Computed values

Task: estimate the PBEsol result for Li3AgBr4 (Pm-3m).
Answer: Hill shear modulus 15.49 GPa, VRH Young's modulus 40.57 GPa, mixing energy relative to AgBr and LiBr in the Fm-3m structure 12.97 meV atom⁻¹, Poisson's ratio νH in the Hill approximation 0.309, aggregate compressional wave velocity VP 3.575 km s⁻¹ and polycrystalline transverse sound velocity 1.878 km s⁻¹

Q: What does PET-OMAD-S (machine-learned potential) give for ordered KMgSb0.5P0.5 (Imma)?
A: The polycrystalline transverse sound velocity is 2.428 km s⁻¹ and the Debye temperature ΘD from the average sound velocity is 263.2 K.

Q: What does MACE-MPA-0 (machine-learned potential) give for fcc silver (under 10 GPa)?
A: The cell volume per atom is 16 Å³ per atom.
Measurements on Ag (Fm-3m) at ambient pressure find a volume of 16.87 Å³/atom (diffraction).

Q: What does r²SCAN give for WNbGeSi3 (P4mm)?
A: The theoretical bandgap energy is 0.0 eV.